{"compound": "zinc succinate", "space_group": "C2", "method": "r2SCAN meta-GGA", "cell volume per atom [A^3/atom]": 10.5, "lab value": "volume = 10.35 Å³/atom (293 K, diffraction)"}
{"compound": "KAuO2", "space_group": "Pmmm", "method": "r2SCAN+rVV10", "cell volume per atom [A^3/atom]": 15.4, "lab value": "volume = 15.75 Å³/atom (diffraction)"}
{"compound": "MgIn2", "space_group": "P-3m1", "method": "r2SCAN meta-GGA", "cell volume per atom [A^3/atom]": 24.4}
{"compound": "ThBi4Te", "space_group": "P4/nmm", "method": "vdW-DF-cx", "cell volume per atom [A^3/atom]": 31.9}
{"compound": "Y3Os8B6", "space_group": "Fmmm", "method": "GGA-PBE", "cell volume per atom [A^3/atom]": 13.7}
{"compound": "Zr3CS2", "space_group": "R-3m", "method": "GGA-PBEsol", "cell volume per atom [A^3/atom]": 15.7}
{"compound": "alpha-dimagnesium silicate", "method": "HSE06 hybrid DFT", "cell volume per atom [A^3/atom]": 10.3, "lab value": "volume = 10.36 Å³/atom (295 K, diffraction)"}
{"compound": "tetragonal rubidium hexaiodotellurate(IV)", "method": "r2SCAN+rVV10", "cell volume per atom [A^3/atom]": 42.6}
{"compound": "Na2InO2F", "space_group": "Pmmn", "method": "r2SCAN meta-GGA", "cell volume per atom [A^3/atom]": 12.2}
{"compound": "lead sulfocyanate", "space_group": "Pm", "method": "r2SCAN meta-GGA", "cell volume per atom [A^3/atom]": 21.7, "lab value": "Pb(SCN)2 (C2/c): volume = 18.62 Å³/atom (diffraction)"}
{"compound": "TmHgPb", "space_group": "P-62m", "method": "r2SCAN meta-GGA", "cell volume per atom [A^3/atom]": 26.2}
{"compound": "Li4Zn5Si3", "space_group": "P3m1", "method": "r2SCAN+rVV10", "cell volume per atom [A^3/atom]": 14.8}
{"compound": "Mo6Be2C7", "space_group": "R-3m", "method": "r2SCAN meta-GGA", "cell volume per atom [A^3/atom]": 9.6}
{"compound": "Ca2Ga2O2Se3", "space_group": "P-3m1", "method": "r2SCAN+rVV10", "cell volume per atom [A^3/atom]": 20.7}
{"compound": "AgP6I", "space_group": "P-1", "method": "r2SCAN meta-GGA", "cell volume per atom [A^3/atom]": 26.7}
{"compound": "Na3MoO3F3", "space_group": "R3", "method": "r2SCAN meta-GGA", "cell volume per atom [A^3/atom]": 13.1, "lab value": "volume = 13.31 Å³/atom (diffraction)"}